cesium copper bromide CsCu2Br3 (Cmcm, no. 63); GLLB-SC; calculated smallest direct gap 4.185 eV; vs experimental value: optical gap 3.89 eV (powder, photoluminescence excitation peak at room temperature)
rock salt LiCl (Fm-3m, no. 225); GW (G₀W₀@LDA); calculated smallest direct gap 9.224 eV; vs experimental value: band gap 9.4 eV